Calculated properties

Ca2Cr2O5 (calcium chromium oxide) in Ima2, orthorhombic | r²SCAN+U | frequency-pressure slope of the highest phonon mode: 7.8 cm-1/GPa | Grüneisen parameter of the highest-frequency mode: 1.35 | minimum mode Grüneisen parameter for frequencies at or above 50 cm-1: 0.3 | bulk modulus: 139 GPa
GeAs4Se8 in F-43m | HSE06 with spin–orbit coupling | Seebeck coefficient S (undoped, DOS scattering, 600 K): -690 μV K⁻¹ | Seebeck coefficient S (undoped, DOS scattering, 900 K): -470 μV K⁻¹
TlF3 (thallium fluoride) in Pnma, orthorhombic, at 300 K | r²SCAN | ω at 50% κph accumulation: 49 cm^-1 | ω at 90% κph accumulation: 208 cm^-1
permingeatite (Cu3SbSe4) | r²SCAN | ΔHf: -0.23 eV atom⁻¹; vs measured: formation enthalpy -0.2314 eV/atom (powder, 298 K, EMF)
Pd5SnP (palladium tin phosphide) in P4/mmm, tetragonal | PBEsol with spin–orbit coupling | a-axis resistivity at room temperature: 20 uOhm cm | ρ (I ∥ c) at room temperature: 17 uOhm cm
AgAlP2Se6 in C2, holes | HSE06 with spin–orbit coupling | absolute Seebeck coefficient S(T = 600 K) at doping level N = 1e+18 cm⁻³: 600 μV K⁻¹ | absolute Seebeck coefficient S(T = 600 K) at doping level N = 1e+19 cm⁻³: 404 μV K⁻¹ | absolute Seebeck coefficient S(T = 600 K) at doping level N = 1e+20 cm⁻³: 232 μV K⁻¹ | absolute Seebeck coefficient S(T = 600 K) at doping level N = 1e+21 cm⁻³: 117 μV K⁻¹
NaGeTaO5 in C2/c, electrons | r²SCAN with spin–orbit coupling | absolute Seebeck coefficient S(T = 600 K) at doping level N = 1e+18 cm⁻³: -569 μV K⁻¹ | absolute Seebeck coefficient S(T = 600 K) at doping level N = 1e+19 cm⁻³: -372 μV K⁻¹ | absolute Seebeck coefficient S(T = 600 K) at doping level N = 1e+20 cm⁻³: -191 μV K⁻¹ | absolute Seebeck coefficient S(T = 600 K) at doping level N = 1e+21 cm⁻³: -84 μV K⁻¹
BaTiTeO6 in P312, at 600 K | r²SCAN | lattice thermal conductivity: 2.6 W/m·K | monoisotopic lattice thermal conductivity: 2.6 W/m·K | lattice contribution to the thermal conductivity with 100 nm grains: 2.2 W/m·K | phonon thermal diffusivity: 1.0 mm²/s | isochoric heat capacity Cv: 2.51 MJ/(m³ K) | anharmonic phonon line width in % of frequency (heat-capacity-weighted average): 3.8
Cs2Pt3S4 (cesium platinum sulfide) in Fmmm, orthorhombic | r²SCAN with spin–orbit coupling | Seebeck tensor component Saa at 900 K without doping: -641 μV K⁻¹ | Seebeck coefficient Sb of the undoped material at 900 K: -322 μV K⁻¹ | Seebeck tensor component Scc at 900 K without doping: -233 μV K⁻¹
HgCd2S3 in Cmc21 | r²SCAN+rVV10 and r²SCAN | elastic constant C11: 83.2 GPa | elastic constant C12: 55.1 GPa | elastic constant C13: 48.0 GPa | elastic constant C22: 83.4 GPa | elastic constant C23: 48.3 GPa | elastic constant C33: 94.4 GPa
K2SrCdSb2 in Pmc21, holes | r²SCAN with spin–orbit coupling (remark: The undoped crystal's own electrons and holes change the coefficient by 10 μV/K or more up to 10¹⁸ per cm³ at 600 K and up to 10¹⁹ at 900 K, and the second set's often at heavier doping and lower temperature too. Those values hang on the gap, and on giving electrons and holes the same relaxation time. r2SCAN usually makes a gap too narrow. HSE06 gives these bands a gap of 0.73 eV) | absolute Seebeck coefficient S(T = 900 K) at doping level N = 1e+18 cm⁻³: 18 μV K⁻¹ | absolute Seebeck coefficient S(T = 900 K) at doping level N = 1e+19 cm⁻³: 383 μV K⁻¹ | absolute Seebeck coefficient S(T = 900 K) at doping level N = 1e+20 cm⁻³: 218 μV K⁻¹ | absolute Seebeck coefficient S(T = 900 K) at doping level N = 1e+21 cm⁻³: 70 μV K⁻¹
MnGaSe3 (manganese gallium selenide) in Cmc2_1, orthorhombic | r²SCAN+rVV10 | mean on-site force constant Φii of Mn: 112 N/m | mean on-site force constant Φii of Ga: 153 N/m | mean on-site force constant Φii of Se: 110 N/m
rock-salt NaF in Fm-3m, holes | HSE06 with spin–orbit coupling (remark: The holes are so heavy that they may hop rather than move in bands, which the calculation assumes) | absolute Seebeck coefficient S(T = 600 K) at doping level N = 1e+18 cm⁻³: 902 μV K⁻¹ | absolute Seebeck coefficient S(T = 600 K) at doping level N = 1e+19 cm⁻³: 704 μV K⁻¹ | absolute Seebeck coefficient S(T = 600 K) at doping level N = 1e+20 cm⁻³: 506 μV K⁻¹ | absolute Seebeck coefficient S(T = 600 K) at doping level N = 1e+21 cm⁻³: 313 μV K⁻¹
Dy3CuSiS7 in P6_3, hexagonal, at 300 K | r²SCAN | phonon frequency at 50% of cumulative κ_lat (grain size 100 nm): 44 cm^-1 | phonon frequency at 90% of cumulative κ_lat (grain size 100 nm): 118 cm^-1
Ni2FeTaO6 (nickel iron tantalum oxide) in R3, rhombohedral | r²SCAN+U | mean vibrational wavenumber of the Ni sublattice: 222 cm^-1 | mean vibrational wavenumber of the Fe sublattice: 246 cm^-1 | mean vibrational wavenumber of the Ta sublattice: 170 cm^-1 | mean vibrational wavenumber of the O sublattice: 452 cm^-1
ZrSi2-type HfSi2 | r²SCAN | ω_max: 460 cm^-1 | mean phonon frequency: 246 cm^-1 | Debye temperature from the mean phonon frequency: 473 K | largest phonon DOS gap: 26 cm^-1 | zero-point energy (ZPE): 45.8 meV/atom | specific isochoric heat capacity cv at T = 298 K: 0.280 J g⁻¹ K⁻¹